DFT results

The reaction Hf(acac)2* + Cl* + Hacac(g) → Hf(acac)3* + HCl(g) at a top Hf atom (originally bonded to 4 O and 3 Cl) on chlorinated (-111) facet of m-HfO<sub>2</sub> carrying 9.2 Cl per square nanometre (1.31 nm² supercell) was studied in r2SCAN+rVV10 (remark: not checked against measurements; a state may be metastable; crowded by its periodic images; includes the strain of a crowded layer; may include a rearrangement of the surface), where its reaction energy of the ligand's uptake equals 0.12 eV.

One HF molecule in SiOCN glass (H atomic fraction 11%, model stoichiometry Si<sub>40</sub>O<sub>40</sub>N<sub>18</sub>C<sub>10</sub>H<sub>14</sub>) (bottleneck of one cell, d(center–nearest atom) = 2.16 Å in the unperturbed host, guest–host d<sub>min</sub> = 2.16 Å for H···N) was studied in transition-state theory on r2SCAN+rVV10 (remark: not checked against measurements; the glass is a bond-switching model; for the intact gas, which may also react with the glass; the gas only turns or shifts at the saddle; uncertain by an order of magnitude or more; a real film may be far more permeable), where its log10 of the permeability in mol/(m s Pa) (that cell's, dilute gas, 200 °C) equals -14.2 and its log10 of the permeability in mol/(m s Pa) (that cell's, dilute gas, 400 °C) equals -14.1.

trifluoroacetylacetone (enol) adsorbed on β-Si3N4(0001) with 6.0 NH2 and 6.0 NH per nm² (non-dissociative adsorption, θ = 0.67 nm⁻²) was studied in r2SCAN+rVV10 (remark: not checked against measurements; at best metastable, as a reacted form is lower in r2SCAN+rVV10), where its adsorption energy (negative if bound) equals -0.58 eV.

The reaction O-H* + MoCl5 → O-MoCl4* + HCl at a full inhibitor layer of butylphosphonic acid (bound by BuPO3H2 + OH* → PC4H10O3* + H2O; 3.4 per nm²), less one molecule per cell, on a-SiO<sub>2</sub> (4.1 OH/nm²) (1.45 nm² periodic slab, gas held at 10 Pa) was studied in transition-state theory on HSE06-D3(BJ)//r2SCAN+rVV10 (remark: not checked against measurements; from a constrained structure, not a true saddle; one patch of a glass that a learned potential made; the separated products may be too high; the slab has a lower form; with estimated vibrations), where its log10 of the net rate per site in s⁻¹, ignoring competing reactions (250 °C) equals -6.9, its log10 of the net rate per site in s⁻¹, ignoring competing reactions (400 °C) equals -2.8 and its log10 of the net rate per site in s⁻¹, ignoring competing reactions (550 °C) equals -2.2.

CH3NCH2 adsorbed on Al/Sc-terminated Al3Sc(111) was studied in detailed balance with unit sticking on rev-vdW-DF2 (remark: this method missed its lab check on binding energies), where its log10 of the desorption rate constant in s⁻¹ (200 °C) equals -3.4, its log10 of the desorption rate constant in s⁻¹ (300 °C) equals 0.3 and its log10 of the desorption rate constant in s⁻¹ (400 °C) equals 2.8.

Within r2SCAN with HSE06 band edges, a Gd dopant on a Ga site in β-gallium sesquioxide (4i Wyckoff site, 6 O neighbours, mean distance 2.00 Å) is found to have an only stable charge of 0.00 e.

Within r2SCAN, CaNi2P2 [I4/mmm] is found to have a lattice constant a of 3.888 Å and a lattice constant c of 9.322 Å. Experimentally, it has a = 3.916, c = 9.363 Å.

An O atom (bonded to 1 In and 2 Ga; 3.90 Å from the defect) at interstitial H (charge -1; as H on metal; nearest metals In at 1.7 Å, Zn at 2.8 Å, Ga at 3.6 Å and Ga at 3.8 Å) in a-InGaZnO<sub>4</sub> at a low density of 4.75 g/cm³ was studied in LAK on r2SCAN geometries (remark: such values missed their lab check; a learned potential made the glass; usually not the lowest form at this charge), where its quadrupole coupling C_Q of ¹⁷O equals 5.09 MHz.